{"compound": "iridium boride Ir2B3", "space_group": "R-3m", "method": "DFT (r2SCAN)", "V/N [Å³/atom]": 10}
{"compound": "mercury molybdenum oxide HgMoO4", "space_group": "C2/c", "method": "DFT (r2SCAN)", "V/N [Å³/atom]": 14, "lab value": "volume = 13.58 Å³/atom (diffraction)"}
{"compound": "praseodymium rhenium silicide PrRe2Si2", "space_group": "Imma", "method": "DFT (PBE)", "ρ [g cm⁻³]": 10.31, "ΔE vs. competing phases [meV/atom]": -22, "density of states at the Fermi energy [per eV per atom]": 0.39}
{"compound": "Mg2CrH8", "space_group": "I-42m", "method": "DFT (r2SCAN)", "net magnetization [μB per atom]": 0.0}